DFT results

| Formula | Space group | System | Method | Remark | Result | experiment |
|---|---|---|---|---|---|---|
| ordered Mg₀.₅Zn₀.₅S | Pna2₁, #33 | temperature: 900, bands: hse06, carriers: electrons, doping: 19 | strained cells' levels (r2SCAN, without spin-orbit coupling) | - | electrons' deformation potential 5.0 eV | - |
| MgRb₂Te₂ | Ibam, #72 | - | Boltzmann equation in r2SCAN+rVV10 | - | share of the lattice thermal conductivity that is tunnelling between modes at 300 K by the Boltzmann equation in r2SCAN 11.60 %; ratio of the best direction's lattice thermal conductivity to the worst's at 300 K by the Boltzmann equation in r2SCAN 2.17; lattice thermal conductivity in its worst direction at 300 K by the Boltzmann equation in r2SCAN 0.54 W/(m K); mean width of the phonons, as a share of their frequency, at 300 K by the Boltzmann equation in r2SCAN 3.01 %; mean lattice thermal conductivity at 300 K by the Boltzmann equation in r2SCAN 0.78 W/(m K) | - |
| Ta₄SrO₁₁ | P6₃22, #182 | - | r2SCAN | - | lattice thermal conductivity in its best direction at 300 K by the Boltzmann equation in r2SCAN 3.09 W/(m K) | - |
| Ga₂Sr₃As₄ | C2/c, #15 | - | r2SCAN+rVV10 | - | bulk modulus 50 GPa | - |
| Sr2GeSe4 | Ama2 | - | r2SCAN | - | computed band gap 2.18 eV | band gap = 2.0 eV (optical) |
| Fe₄Ho₃Ge₄ | Immm, #71 | - | r2SCAN | 4f moments left out | largest atomic moment 2.65 μB; magnetisation 0.00 T; size of the spin polarisation at Fermi level 0.00 %; lead of parallel spins over the best other order -81 meV per magnetic atom | - |
| Zn₂SrO₃ | Immm, #71 | - | r2SCAN0 | - | volume 12.1 Å³/atom | - |
| CaFe2O4-type Dy₂BaO₄ | - | - | PBE0, of the electrons alone, at long wavelengths | - | birefringence 0.029; refractive index 1.959 | - |
| KAlO2 | Fd-3m | - | r2SCAN | - | formation energy -2.73 eV/atom | KAlO2 (Pbca): formation enthalpy = -1141 kJ/mol, or -2.956 eV/atom (298 K) |
| GaLuBr | P3̄m1, #164 | - | r2SCAN | - | density 7.05 g/cm³; energy above competing phases 16 meV/atom; cohesive energy 4.11 eV/atom; states at Fermi level 0.10 per eV per atom | - |
| BaDyCuTe3 | Cmcm | - | r2SCAN+rVV10 | - | formation energy -1.48 eV/atom | - |
| Sb₃O₃Se | R3̄, #148 | - | r2SCAN | - | shear modulus 22 GPa; Young's modulus 49 GPa | - |
| ordered Mg₀.₈Zn₀.₂Se | R3m, #160 | - | r2SCAN | - | formation energy -1.33 eV/atom | - |
| AlPd₄ | I4/m, #87 | - | r2SCAN | - | bulk modulus 183 GPa | - |
| Cd₂MgSe₃ | Cmc2₁, #36 | temperature: 300 | Boltzmann equation in r2SCAN+rVV10 | - | mean lattice thermal conductivity at 300 K by the Boltzmann equation in r2SCAN 3.73 W/(m K); lattice thermal conductivity in its worst direction at 300 K by the Boltzmann equation in r2SCAN 3.53 W/(m K); ratio of the best direction's lattice thermal conductivity to the worst's at 300 K by the Boltzmann equation in r2SCAN 1.16; mean width of the phonons, as a share of their frequency, at 300 K by the Boltzmann equation in r2SCAN 1.68 %; share of the lattice thermal conductivity that is tunnelling between modes at 300 K by the Boltzmann equation in r2SCAN 2.52 % | - |
| ScTe₂ | P3̄m1, #164 | - | r2SCAN+rVV10 | - | density 5.50 g/cm³; energy above competing phases 160 meV/atom; cohesive energy 4.12 eV/atom; states at Fermi level 0.60 per eV per atom | - |